Calculated properties

- HgP2 (mercury phosphide) (P-3m1, No. 164): r2SCAN+rVV10 calculated energy band gap 0.2 eV
- LiV3O4 (lithium vanadium oxide) (P4122, No. 91): r2SCAN+U calculated energy band gap 0.4 eV
- Ti-Co-Ir compound Ti4CoIr (P42/mmc, No. 131): r2SCAN calculated energy band gap 0.0 eV
- FeInReO6 (iron indium rhenium oxide) (P-421m, No. 113): HSE06 calculated energy band gap 1.6 eV
- B3 AlP: HSE06 calculated energy band gap 2.3 eV; vs lab value: band gap 2.45 eV (300 K, indirect absorption edge)
- CuZn2FeO4 (copper zinc iron oxide) (P-3m1, No. 164): HSE06 calculated energy band gap 1.8 eV
- Li3Ca2SbO6 (C2/m): HSE06 calculated energy band gap 5.0 eV
- ScRuMoO6 (scandium ruthenium molybdenum oxide) (C2, No. 5): r2SCAN calculated energy band gap 0.6 eV